First-principles data

According to DFT (PBEsol), rhombohedral BaHgF4 [No. 166] has a formation enthalpy of -2.60 eV/atom.
According to DFT (PBEsol), orthorhombic Pt2GeSi [No. 26] has a formation enthalpy of -0.60 eV/atom.
At the DFT-LDA level, BiTiO3 [R3m] (remark: doubtful: it includes the strain energy of another functional's geometry) shows a formation enthalpy of -2.31 eV/atom.
At the DFT (PBEsol) level, tetragonal NiZrP2 [No. 129] (remark: doubtful: it includes the strain energy of another functional's geometry) shows a formation enthalpy of -1.06 eV/atom.
At the rev-vdW-DF2 level, GeSc2Sb2Te7 [P3m1] shows a formation enthalpy of -0.57 eV/atom.
According to DFT (PBE), hexagonal In5AgTe3 [No. 189] (remark: doubtful: it includes the strain energy of another functional's geometry) has a formation enthalpy of -0.04 eV/atom.
According to vdW-DF-cx, orthorhombic Ti3MoSi4 [No. 47] (remark: doubtful: it includes the strain energy of another functional's geometry) has a formation enthalpy of -0.48 eV/atom.
According to PBE+D3(BJ), rhombohedral Zn5S4Te [No. 160] (remark: doubtful: it includes the strain energy of another functional's geometry) has a formation enthalpy of -0.72 eV/atom.
At the MACE-MPA-0 (machine-learned potential) level, B2 YZn [Pm-3m] shows a formation enthalpy of -0.37 eV/atom. When it is measured, the formation enthalpy is -0.4653 eV/atom (powder, 298 K, zinc vapour pressure by dew point).
According to PBE+U, NaTl2MnO3 [P42/mnm] has a formation enthalpy of -1.32 eV/atom.
At the DFT (PBEsol) level, trigonal Cd4Mn2S3Se3 [No. 156] shows a formation enthalpy of -0.48 eV/atom.
At the DFT (PBE) level, rhombohedral Ti13Co8Al9 [No. 160] shows a formation enthalpy of -0.52 eV/atom.
According to PET-MAD-S 1.6 (machine-learned potential), monoclinic LaLuF6 [No. 10] has a formation enthalpy of -4.36 eV/atom.
According to MACE-MPA-0 (machine-learned potential), monoclinic Ge2SSe [No. 12] has a formation enthalpy of -0.21 eV/atom.
At the DFT (PBE) level, trigonal AlTaC2 [No. 156] (remark: doubtful: it includes the strain energy of another functional's geometry) shows a formation enthalpy of 0.01 eV/atom.
According to r2SCAN+D4, monoclinic Ga6Se5S [No. 8] (remark: doubtful: it includes the strain energy of another functional's geometry) has a formation enthalpy of -0.70 eV/atom.
At the r2SCAN+rVV10 level, Rh4SiAs [R-3m] (remark: doubtful: it includes the strain energy of another functional's geometry) shows a formation enthalpy of -0.62 eV/atom.
According to PBE+D3(BJ), monoclinic W2Ti2S7Se [No. 6] has a formation enthalpy of -1.02 eV/atom.
At the DFT (PBE) level, trigonal TaSiGe2 [No. 156] shows a formation enthalpy of 0.58 eV/atom.
At the DFT (r2SCAN) level, orthorhombic MnFe2Pt4Ni5 [No. 25] (remark: doubtful: it includes the strain energy of another functional's geometry) shows a formation enthalpy of -0.27 eV/atom.
According to DFT (PBE), tetragonal LiZn2InSe4 [No. 121] has a formation enthalpy of -0.79 eV/atom.
At the PBE+U level, monoclinic Ni2Pb3O8 [No. 5] shows a formation enthalpy of -1.11 eV/atom.
According to DFT (PBE), θ-tantalum nitride [No. 187] (remark: doubtful: it includes the strain energy of another functional's geometry) has a formation enthalpy of -1.15 eV/atom. In the lab, TaN (phase not stated) shows a formation enthalpy of -58.2 kcal/mol, or -1.26 eV/atom (298 K).
According to PET-OMAD-S (machine-learned potential), tetragonal Sc4AlN5 [No. 139] has a formation enthalpy of -1.89 eV/atom.